Calculated properties

YCo₃B₂ (space group P6/mmm, no. 191) was studied in GGA-PBEsol, where its density equals 7.56 g/cm³ and its states at Fermi level equals 0.50 per eV per atom.

The (100) facet of FeCoSi (space group Pnma, no. 62) was studied in r²SCAN, where its work function equals 4.41 eV.

Mg₂Rh₃Si (space group Cmmm, no. 65) was studied in r²SCAN, where its shear modulus equals 89 GPa and its Young's modulus equals 226 GPa.

V₃Co₂₀B₆ (space group Fm3̄m, no. 225) was studied in r²SCAN, where its energy of formation equals -0.19 eV/atom.

Within r²SCAN, Ba (space group Fm3̄m, no. 225) is found to have a volume of 67.1 Å³/atom. In experiments on Ba (Im-3m), the volume is 62.50 Å³/atom (5 K, diffraction).

RhSn₂ (space group I4/mcm, no. 140) was studied in r²SCAN, where its density equals 9.56 g/cm³, its energy above competing phases equals 51 meV/atom, its cohesive energy equals 4.34 eV/atom and its states at Fermi level equals 0.39 per eV per atom. In the lab, RhSn2 (CoGe2 type) shows a density of 9.39 g/cm³ (low-temperature form).

Bi₃In₂Se₇I (space group Pnma, no. 62) was studied in r²SCAN+rVV10, where its density equals 6.78 g/cm³, its energy above competing phases equals -6 meV/atom and its cohesive energy equals 3.11 eV/atom.

Within r²SCAN, LiBeN (space group P21/c) is found to have an energy of formation of -1.00 eV/atom.

K3O(NO2) (space group I4cm) was studied in r²SCAN, where its density equals 2.24 g/cm³, its energy above competing phases equals 22 meV/atom and its cohesive energy equals 3.34 eV/atom.

Within r²SCAN+rVV10, K₂BiF₅ (space group Pnma, no. 62) is found to have a density of 4.72 g/cm³, an energy above competing phases of -3 meV/atom and a cohesive energy of 3.98 eV/atom.

Within r²SCAN, the (100) surface of BaLa2Se4 (space group I-42d) is found to have a surface energy of 0.60 J/m2.

Within r²SCAN+rVV10, Na₃InCl₆ (space group P3̄1c, no. 163) is found to have a density of 2.65 g/cm³, an energy above competing phases of -5 meV/atom and a cohesive energy of 3.27 eV/atom.

Within r²SCAN, the (101) facet of V₃N₂ (space group Pmn2₁, no. 31) is found to have a surface energy of 2.53 J/m2.

HfNbC₂ (space group R3̄m, no. 166) was studied in r²SCAN, where its shear modulus equals 208 GPa and its Young's modulus equals 500 GPa.

Within GGA-PBEsol, LaNb₂Os₂ (space group I4/mmm, no. 139) is found to have a bulk modulus of 171 GPa.

Ti2Ga (space group P63/mmc) was studied in r²SCAN, where its volume equals 16.1 Å³/atom. As measured, it has a volume of 16.15 Å³/atom (diffraction).